{"formula": "Hf8N7Pt2", "sg": "R3m", "xc": "DFT (r2SCAN)", "energy of formation [eV/atom]": -1.68}
{"formula": "NiO3Sr", "sg": "Pnma", "xc": "r2SCAN+rVV10", "energy of formation [eV/atom]": -2.01}
{"formula": "rock-salt TaC", "sg": "Fm-3m", "xc": "DFT (r2SCAN)", "energy of formation [eV/atom]": -0.69, "measured": "formation enthalpy -144.63 kJ/mol (298 K)"}
{"formula": "SrB2C2", "sg": "I4/mcm", "xc": "DFT (r2SCAN)", "energy of formation [eV/atom]": -0.38}
{"formula": "GaMnO3", "sg": "P-1", "xc": "hybrid DFT (HSE06)", "energy of formation [eV/atom]": -1.93}
{"formula": "WHg7As7P6", "sg": "R3", "xc": "r2SCAN+rVV10", "energy of formation [eV/atom]": 0.19}
{"formula": "cubic N4Si3", "xc": "r2SCAN+rVV10", "energy of formation [eV/atom]": -1.21, "measured": "formation enthalpy -776 kJ/mol (powder, oxide melt drop solution calorimetry)"}
{"formula": "GdLiOSe", "sg": "P4/nmm", "xc": "DFT (r2SCAN)", "energy of formation [eV/atom]": -2.61}